DFT results

Task: estimate the r²SCAN result for the W-Cu compound WCu₄ (C2/m, no. 12) (remark: doubtful: the cells may differ in a second way, such as a distortion that only some of them made, so their differences needn't come from the stated change).
Answer: lattice constant a 4.459 Å and lattice constant b 2.713 Å

Task: estimate the r²SCAN result for CdMg₄S₄Se (I4̄m2, no. 119) (biaxially strained by -1.5% in the (110) plane).
Answer: lattice constant a 4.091 Å, lattice constant c 28.28 Å, density 2.927 g/cm³, mean distance to the nearest neighbour 2.469 Å, shortest distance from S to its first shell of neighbours 2.445 Å and longest distance from S to its first shell of neighbours 2.534 Å

Q: What does r²SCAN give for ceria (CeO2) (Fm-3m)?
A: The lattice constant a is 5.437 Å, the density is 7.112 g/cm³, the mean distance to the nearest neighbour is 2.354 Å, the shortest distance from Ce to its first shell of neighbours is 2.354 Å and the longest distance from Ce to its first shell of neighbours is 2.354 Å.
Experiment gives it a = 5.411 Å (powder, 293 K) and a density of 7132 kg/m³ (296 K).

Q: What does r²SCAN give for Ag2ZnPbTe4 (I-42m)?
A: The lattice constant a is 6.383 Å, the lattice constant c is 12.97 Å, the density is 6.278 g/cm³, the mean distance to the nearest neighbour is 2.721 Å, the shortest distance from Ag to its first shell of neighbours is 2.764 Å and the longest distance from Ag to its first shell of neighbours is 2.764 Å.

Task: estimate the r²SCAN result for YAgSeTe (R-3m).
Answer: lattice constant a 4.604 Å, lattice constant c 35.72 Å, density 6.128 g/cm³ and mean distance to the nearest neighbour 2.816 Å

Q: What does r²SCAN give for tantalum nitride (Ta₄N₃) (I4/mmm, no. 139)?
A: The lattice constant a is 4.381 Å, the lattice constant c is 8.577 Å, the density is 15.45 g/cm³, the mean distance to the nearest neighbour is 2.166 Å, the shortest distance from Ta to its first shell of neighbours is 2.144 Å and the longest distance from Ta to its first shell of neighbours is 2.300 Å.

Task: estimate the r²SCAN+D3(BJ) result for NbOClBr2 (C2).
Answer: lattice constant a 13.01 Å, lattice constant b 3.897 Å, lattice constant c 11.25 Å, density 3.998 g/cm³, mean distance to the nearest neighbour 2.196 Å and β of the conventional cell 117.6 °

Q: What does HSE give for Ga2Al3As5 (Cm) (-2.4% uniaxial strain along [100])?
A: The lattice constant a is 13.01 Å, the lattice constant b is 4.031 Å, the lattice constant c is 9.826 Å, the density is 4.368 g/cm³, the mean distance to the nearest neighbour is 2.433 Å and the shortest distance from Al to its first shell of neighbours is 2.431 Å.

Q: What does r²SCAN give for the Ir-Pt-Sn compound IrPtSn₄ (P4/mmm, no. 123) (biaxially strained by +0.8% in the (001) plane)?
A: The lattice constant a is 4.574 Å, the lattice constant c is 6.358 Å, the density is 10.76 g/cm³, the mean distance to the nearest neighbour is 2.775 Å, the shortest distance from Ir to its first shell of neighbours is 2.770 Å and the longest distance from Ir to its first shell of neighbours is 2.770 Å.

Q: What does GGA-PBEsol give for barium aluminum silicide (BaAl₂Si₂) (P3̄m1, no. 164)?
A: The lattice constant a is 4.218 Å, the lattice constant c is 7.662 Å, the density is 3.482 g/cm³ and the mean distance to the nearest neighbour is 2.683 Å.

Task: estimate the r²SCAN result for rubidium silver rhodium fluoride (RbAg₂RhF₆) (R3̄, no. 148).
Answer: lattice constant a 6.276 Å, lattice constant c 14.52 Å, density 5.213 g/cm³ and mean distance to the nearest neighbour 2.133 Å

Q: What does HSE give for Cu₂HgBrCl₂I (P1, no. 1)?
A: The lattice constant a is 5.895 Å, the lattice constant b is 5.947 Å, the lattice constant c is 6.867 Å, the density is 5.030 g/cm³, the mean distance to the nearest neighbour is 2.441 Å and the shortest distance from Cl to its first shell of neighbours is 2.326 Å.

Task: estimate the r²SCAN result for B20 NiSi (P2₁3, no. 198).
Answer: lattice constant a 4.465 Å, density 6.476 g/cm³, mean distance to the nearest neighbour 2.334 Å, shortest distance from Si to its first shell of neighbours 2.334 Å and longest distance from Si to its first shell of neighbours 2.419 Å
In the lab, NiSi (B31 (MnP type), Pnma) shows a density of 5.86 g/cm³.

Q: What does r²SCAN give for TaV2MoS6 (R3) (at 5 GPa)?
A: The lattice constant a is 5.678 Å, the lattice constant c is 17.21 Å, the density is 5.923 g/cm³, the mean distance to the nearest neighbour is 2.340 Å and the mean distance from the S site to its 4 nearest neighbours is 2.385 Å.

Q: What does r²SCAN give for Sc2MoAl3 (R-3m)?
A: The lattice constant a is 5.352 Å, the lattice constant c is 13.09 Å, the density is 4.093 g/cm³, the mean distance to the nearest neighbour is 2.810 Å and the mean distance from Al to its 6 nearest neighbours is 2.675 Å.

Q: What does r²SCAN give for ordered Sn₀.₄₃₇₅Ge₀.₃₇₅Si₀.₁₈₇₅ (Pm, no. 6)?
A: The lattice constant a is 5.954 Å, the lattice constant b is 4.236 Å, the lattice constant c is 17.28 Å, the density is 5.148 g/cm³, the mean distance to the nearest neighbour is 2.548 Å and the β of the conventional cell is 90.04 °.

Q: What does r²SCAN give for Sn5Si3 (Amm2)?
A: The lattice constant a is 4.349 Å, the lattice constant b is 8.629 Å, the lattice constant c is 12.38 Å, the density is 4.847 g/cm³, the mean distance to the nearest neighbour is 2.579 Å and the mean distance from Sn to its 4 nearest neighbours is 2.720 Å.

Task: estimate the r²SCAN result for CaAu₂GeS₂Se₂ (C2, no. 5).
Answer: lattice constant a 10.95 Å, lattice constant b 7.104 Å, lattice constant c 6.437 Å, density 5.894 g/cm³, mean distance to the nearest neighbour 2.385 Å and β of the conventional cell 124.9 °

Task: estimate the HSE result for cadmium mercury zinc sulfide (CdHg₂ZnS₄) (Cm, no. 8) (uniaxial strain ε = -1.5% along [100]).
Answer: lattice constant a 13.39 Å, lattice constant b 4.089 Å, lattice constant c 7.131 Å, density 6.099 g/cm³, mean distance to the nearest neighbour 2.447 Å and shortest distance from Cd to its first shell of neighbours 2.518 Å

Q: What does HSE give for MgLa₂SiO₆ (I4/m, no. 87)?
A: The lattice constant a is 5.359 Å, the lattice constant c is 7.636 Å, the density is 6.453 g/cm³ and the mean distance to the nearest neighbour is 1.960 Å.

Q: What does r²SCAN+D3(BJ) give for Hf2TaSe3Te3 (P3m1) (-4.5% biaxial strain in the (0001) plane)?
A: The lattice constant a is 3.585 Å, the lattice constant c is 20.03 Å, the density is 8.623 g/cm³, the mean distance to the nearest neighbour is 2.704 Å, the shortest distance from Se to its first shell of neighbours is 2.593 Å and the longest distance from Se to its first shell of neighbours is 2.635 Å.

Task: estimate the HSE result for cubic MnZrF6 (Fm-3m).
Answer: lattice constant a 8.254 Å, density 3.073 g/cm³, mean distance to the nearest neighbour 2.022 Å, shortest distance from F to its first shell of neighbours 2.009 Å and longest distance from F to its first shell of neighbours 2.118 Å
Experimentally, it has a = 8.177 Å (300 K, powder X-ray diffraction) and a density of 3.177 g/cm³ (cubic, ordered ReO3 type, X-ray density).

Task: estimate the r²SCAN result for the Ba-Sr-Ir-Ga compound BaSrIrGa (R3m, no. 160).
Answer: lattice constant a 4.359 Å, lattice constant c 25.58 Å, density 5.763 g/cm³ and mean distance to the nearest neighbour 2.897 Å

Q: What does r²SCAN give for Rh3Pd3Zn3InGa2 (Cmm2) (at 4 GPa)?
A: The lattice constant a is 4.340 Å, the lattice constant b is 13.03 Å, the lattice constant c is 5.931 Å, the density is 10.68 g/cm³, the mean distance to the nearest neighbour is 2.578 Å and the shortest distance from Ga to its first shell of neighbours is 2.543 Å.